Calculated properties

Q: What does r2SCAN+rVV10 give for BaSrPtO₃ (barium strontium platinum oxide) (C2/m, #12)?
A: The computed E_gap is 0.88 eV.

Task: estimate the HSE result for InAl2P2N (Imm2).
Answer: computed E_gap 1.81 eV

Task: estimate the HSE06+D3 result for HfS₃ (hafnium sulfide) (P2₁/m, #11) (uniaxial [100] strain of +2%).
Answer: computed E_gap 1.89 eV
Experiment gives unstrained HfS3 (ZrSe3 type, P21/m) an optical gap of 2.8 eV (optical absorption).

Task: estimate the TASK result for MgHfN₂ (magnesium hafnium nitride) (Pnma, #62).
Answer: computed E_gap 2.55 eV

Task: estimate the HSEsol+SOC result for YNbO₄ (yttrium niobium oxide) (P2/c, #13) (at the lattice parameters of InNbO₄).
Answer: computed E_gap 5.06 eV
Experimentally, unstrained YNbO4 (C2/c) has a band gap of 4.1 eV (powder, absorption edge and luminescence excitation).

Q: What does RS-DDH give for Na₂ThP₂ (sodium thorium phosphide) (P3̄m1, #164) (uniaxial [0001] strain of +3%)?
A: The computed E_gap is 2.02 eV.

Task: estimate the HSEsol result for intermetallic ZrRuFeSn (F4̄3m, #216) (uniaxial [110] strain of +2.4%).
Answer: computed E_gap 0.99 eV

Task: estimate the r2SCANh result for SrTa₂O₆ (strontium tantalum oxide) (P4/mmm, #123).
Answer: computed E_gap 3.47 eV
In experiments on SrTa2O6 (Pnma), the band gap is 4.4 eV (powder, diffuse-reflection absorption spectroscopy).

Q: What does r²SCAN give for K₂HfNbO₆ (potassium hafnium niobium oxide) (Fm3̄m, #225)?
A: The computed E_gap is 0.00 eV.

Task: estimate the r2SCAN+SOC result for Ti₈PbGe₃ (titanium lead germanide) (Imm2, #44) (under 7.5 GPa pressure).
Answer: computed E_gap 0.00 eV

Task: estimate the HSE result for Mg₆TiO₈ (magnesium titanium oxide) (Fm3̄m, #225) (uniaxial [001] strain of -1.5%).
Answer: computed E_gap 5.54 eV

Task: estimate the HSE result for Li₂PtH₆ (lithium platinum hydride) (Fm3̄m, #225) ((001) plane strained biaxially by +3.6%).
Answer: computed E_gap 3.88 eV